Computed values

NaRhSe2 (P-3m1) by PBEsol -> elastic Debye temperature 277.7 K
InGa2AsP2 (#119) by PET-MAD-S 1.6 (machine-learned potential) (remark: without LO-TO splitting) -> highest zone-center phonon 344 cm-1
MgScIrNi (F-43m) by PBEsol -> volume 15.0 Å³/atom
VMoAs2 (#164) by LAK -> formation energy -0.31 eV/atom
Cs2TaOBrF4 (#107) by PBEsol -> formation energy -2.83 eV/atom
FrKI2 (#166) by r2SCAN -> lowest optical phonon at the zone centre (negative if imaginary) 45.49 cm⁻¹
1T-vanadium diselenide (#164), under biaxial strain of +1.6% in the (0001) plane, other dimensions fixed by LDA -> magnetic moment 0.17 μB/atom
CaCu (#166) by vdW-DF2 (remark: doubtful) -> mean Fermi velocity 5.079 10⁵ m/s
CoPt7 (#139) by MACE-MPA-0 (machine-learned potential) (remark: without LO-TO splitting) -> highest zone-center phonon 185 cm-1
NaBaLaWO6 (#216) by r2SCAN -> volume 15.7 Å³/atom
manganese thiogallate (#82) by HSE06 -> volume 22.3 Å³/atom [experimental value: MnGa2S4 (C2/c): volume = 20.77 Å³/atom (diffraction)]
PSeCl (#160) by r2SCAN+D3(BJ) -> formation energy -0.22 eV/atom
Cs2TlInTe2 (#6) by PET-OMat-S (machine-learned potential) -> formation energy -0.66 eV/atom
Ba3SrAu2O4Br2 (#8) by SevenNet-l3i5 (machine-learned potential) -> volume 26.9 Å³/atom
CaIn2O4 (Fd-3m) by PBEsol -> bulk modulus 131 GPa
MgTaRh2 (#123) by LDA -> density of states within about 0.2 eV of the Fermi level 0.746 states/eV per atom, mean Fermi velocity 3.987 10⁵ m/s
CsCuSe (Cmcm), -1.2% uniaxial strain along [100] by PBEsol -> energy relative to the unstrained cell 0.282 meV/atom, uniaxial stress, positive in tension -0.211 GPa
SrZrAu2 (#123) by HSE06 -> elastic constant C13 48.12 GPa, elastic constant C33 140.1 GPa, elastic constant C44 25.76 GPa, Poisson's ratio (Hill average) 0.335, longitudinal speed of sound in a polycrystal 3.379 km/s, transverse speed of sound in a polycrystal 1.681 km/s
Co4NbV3 (#139) by SevenNet-0 (machine-learned potential) (remark: without LO-TO splitting) -> highest zone-center phonon 234 cm-1
SrIn2 (I41/amd) by PBEsol -> resistivity times mean free path, ρλ (along c) 25.87 10⁻¹⁶ Ω m²
In2SSeTe (#11), at the lattice parameters of Sb2SSeTe by rVV10 (remark: without LO-TO splitting) -> highest zone-center phonon 249 cm-1
Mg3Zn3GeO8 (#12) by MACE-MPA-0 (machine-learned potential) -> bulk modulus 137 GPa
NbW3O8 (R3m) by r2SCAN+D3(BJ) -> volume 11.6 Å³/atom
LiAgSe (#216) by HSE06 -> calculated smallest direct gap 1.234 eV